First-principles data

Compound & Symmetry & System & observed & Theory & Remark & Result \\
\hline
ilmenite-type ZnGeO$_{3}$ & - & (0001)-plane biaxial strain: -1.2% & - & DFT-HSE06 & - & theoretical band gap 4.60 eV \\
Zr$_{3}$Co & Cmcm & strained +2.25% in shear between [010] and [001] & - & DFT-PBEsol & - & density of states within about 0.2 eV of the Fermi level 1.136 states/eV per atom; energy relative to the unstrained cell 1.283 meV/atom; shear stress 0.961 GPa \\
Nb$_{2}$VRh & P4/mmm & - & - & PET-OMat-S (machine-learned potential) & - & shear modulus (Hill average) 57.38 GPa; Young's modulus (Hill average) 157.0 GPa; elastic constant C11 261.3 GPa; elastic constant C12 175.8 GPa; elastic constant C13 157.7 GPa; elastic constant C33 274.6 GPa \\
YNi$_{3}$Cu$_{2}$ & P6/mmm & (0001)-plane biaxial strain: -0.75% & - & DFT-HSE06 & - & density of states within about 0.2 eV of the Fermi level 0.412 states/eV per atom; energy relative to the unstrained cell 1.319 meV/atom; mean in-plane stress, positive in tension -1.983 GPa \\
L12 Pt3Ag & Pm-3m & +0.8% uniaxial strain along [001] & unstrained Pt3Ag (Pm-3m): volume = 14.83 Å³/atom (diffraction) & EAM (force field) & - & volume 15.1 Å³ per atom \\
TiMo & I4/mmm & - & - & DFT-PBEsol & - & volume 15.5 Å³ per atom \\
AgAlS2 & P3m1 & +0.75% biaxial strain in the (11-20) plane & - & DFT-PBEsol & - & energy relative to the unstrained cell 1.060 meV/atom; mean in-plane stress, positive in tension 1.320 GPa \\
WB & P2$_{1}$/m & - & - & DFT-HSE06 & - & density of states within about 0.4 eV of the Fermi level 0.316 states/eV per atom \\
Cu$_{2}$SnGeO$_{6}$ & Pmm2 & - & - & DFT-r2SCAN & not the ground state & net moment 0.20 μB per atom \\
Rb2MgI4 & I4/mmm & - & - & AK13 & - & mean electronic relative permittivity 2.750; long-wavelength refractive index (mean over directions) 1.658; birefringence (extraordinary less ordinary index) -0.017 \\
Sn$_{2}$CAs$_{4}$ & Aea2 & - & - & DFT-r2SCAN & - & density of states within about 0.4 eV of the Fermi level 0.175 states/eV per atom \\
Cd3Zn2STe4 & Cm & -2.4% biaxial strain in the (010) plane & - & r2SCAN+SOC & - & theoretical smallest direct gap 1.113 eV \\
SrCd2Ag3 & P6/mmm & - & - & MACE-MPA-0 (machine-learned potential) & - & lowest optical phonon at the zone centre (negative if imaginary) 24.77 cm⁻¹ \\
SnGe$_{3}$Se$_{2}$Te$_{2}$ & R3m & - & - & rVV10 & - & mean electron mass 0.26 electron masses \\
GaSb$_{3}$Se$_{3}$Te$_{3}$ & Pm & - & - & rVV10 & - & theoretical band gap 0.00 eV \\
rocksalt-derived Mg$_{2}$NbN$_{3}$ & C2/m & - & - & r2SCAN+D3(BJ)-ATM & - & mean electronic relative permittivity 8.341; long-wavelength refractive index (mean over directions) 2.888 \\